We ran PBEsol on Li2GaBS4 (I-4) and found that its volume is 17 A^3/atom.
We ran PET-OMat-S (machine-learned potential) on intermetallic BaZnGa3 (No. 107) (remark: without LO-TO splitting) and found that its highest Γ-point phonon frequency is 159 cm-1.
When BaCoNPdSr (No. 74) is calculated with SG4, the electronic density of states near the Fermi level (within about 0.4 eV) is 0.480 states/eV per atom.
When Al2In2N3P (No. 156) is calculated with rMS-RPBEl, the E_form is -0.3 eV/atom.
We ran DD-RSH-CAM on KLaRbTe4Y (No. 10) (+1.6% biaxial strain in the (001) plane) and found that its calculated smallest valence-to-conduction band gap at the same k-point is 2.634 eV.
We ran r2SCANh on the calcium zirconium lead oxide Ca4Zr3PbO12 (No. 229) and found that its volume is 14 A^3/atom.
We ran PET-MAD-S 1.6+D3(BJ) (machine-learned potential) on Au2HgS2Se2Si (No. 42) (on the lattice of Ag2HgSiS2Se2) and found that its lowest ω_opt(Γ) (< 0 if imaginary) is -49.50 cm-1.
We ran PET-MAD-S 1.6 (machine-learned potential) on ordered In0.25Al0.75As0.25Sb0.75 (No. 156) (on the lattice of InGa3AsSb3) (remark: without LO-TO splitting) and found that its highest Γ-point phonon frequency is 353 cm-1.
We ran PBEsol on K2SeSO5 (P1) and found that its bulk elastic modulus is 17 GPa.
When the magnesium lead tin selenide Mg2PbSnSe4 (No. 25) is calculated with MACE-MPA-0 (machine-learned potential), the lowest ω_opt(Γ) (< 0 if imaginary) is -65.42 cm-1.
We ran HSE06 on Ge2HfO4 (No. 135) and found that its calculated smallest valence-to-conduction band gap at the same k-point is 2.849 eV.
In the lab, unstrained Nb3Si (Pm-3m) shows a volume of 18.79 Å³/atom (diffraction). When A15 Nb3Si (No. 223) (-0.5% uniaxial strain along [110]) is calculated with PBEsol, the volume is 16 A^3/atom.
We ran r2SCAN+rVV10 on ZrTaWMo (Pm) and found that its electronic density of states near the Fermi level (within about 0.2 eV) is 0.965 states/eV per atom and its Fermi-surface average of v_F is 4.414 10⁵ m/s.
We ran r²SCAN on NaYLuF7 (Amm2) and found that its m_e* is 0.63 m₀.
When the zirconium nitride Zr4N (No. 221) is calculated with PBEsol (remark: without LO-TO splitting), the highest Γ-point phonon frequency is 493 cm-1.
When NiAuIn (Imma) is calculated with AM05, the calculated band gap is 0.0 eV.
We ran HSE06 on the strontium lead tin oxide Sr2PbSnO6 (No. 14) (at 12 GPa) and found that its volume is 13 A^3/atom.
We ran DSH on Mg3BN3 (P63/m) (at 6 GPa) and found that its calculated smallest valence-to-conduction band gap at the same k-point is 4.489 eV.
We ran PET-OMAD-S (machine-learned potential) on Mg4O3Te5 (No. 146) (remark: doubtful: the cell and its end members may not have kept one structure) and found that its alloy formation enthalpy from the Pa-3 parent compounds MgO2 and MgTe2 is 60.65 meV per atom.
We ran r²SCAN on C2N3Ta2V3 (No. 156) and found that its density is 9.897 g/cc, its mean nearest-neighbour (NN) spacing is 2.116 Å, its lattice parameter along the a axis is 2.871 Å, its c is 13.65 Å and its average of the 6 shortest interatomic distances from the V site is 2.105 Å.
When intermetallic ZrIr2Zn (No. 123) (-0.75% biaxial strain in the (110) plane) is calculated with LDA, the electronic density of states near the Fermi level (within about 0.2 eV) is 0.213 states/eV per atom, the Fermi-surface average of v_F is 5.832 10⁵ m/s, the E_strained − E_unstrained is 2.711 meV per atom and the mean biaxial stress (tension positive) is -3.412 GPa.
We ran PBEsol on Cd4S3SeTe2Zn2 (No. 5) (-1.5% biaxial strain in the (001) plane) and found that its lowest ω_opt(Γ) (< 0 if imaginary) is 33.41 cm-1.
We ran HSE06 on intermetallic TaFeRh2 (No. 123) (remark: doubtful) and found that its bulk elastic modulus is 237 GPa.
We ran HSE06 on InAl3Sb4 (I-42m) (+1% biaxial strain in the (100) plane) and found that its calculated band gap is 1.5 eV.
When Al3BInP5 (No. 160) is calculated with optB88-vdW (remark: doubtful: it includes the strain energy of another functional's geometry), the E_form is -0.4 eV/atom.
We ran r2SCAN50 on zinc hexafluorotitanate (ZnTiF6) (No. 225) and found that its calculated band gap is 10.9 eV.
As measured, Nb (Im-3m) has a volume of 18.56 Å³/atom (diffraction). We ran vdW-DF2 on body-centered cubic niobium and found that its volume is 19 A^3/atom.
As measured, LaS2 (phase not stated) has a formation enthalpy of -148.3 kcal/mol (298 K). When lanthanum disulfide (LaS2) (No. 71) is calculated with PET-OMat-S (machine-learned potential), the E_form is -1.8 eV/atom.
When tungsten oxytribromide (WOBr3) (No. 12) (+2% uniaxial strain along [100]) is calculated with rVV10, the lowest ω_opt(Γ) (< 0 if imaginary) is 30.31 cm-1.
When Ba4BiOSb (No. 107) is calculated with PET-OMAD-S (machine-learned potential), the elastic tensor component C44 is 14.03 GPa, the Poisson's ratio (Hill) is 0.268, the isotropic aggregate V_P is 3.004 km s⁻¹, the S-wave velocity of the polycrystalline material is 1.690 km s⁻¹ and the Debye temperature from elastic constants is 169.2 K.
We ran PBEsol on GeO7Sc2Sn (No. 8) and found that its E_form is -2.5 eV/atom.
We ran PBEsol on ordered Cd0.2Zn0.8S0.6Te0.4 (No. 160) (+0.75% biaxial strain in the (11-20) plane) and found that its E_strained − E_unstrained is 0.887 meV per atom and its mean biaxial stress (tension positive) is 0.800 GPa.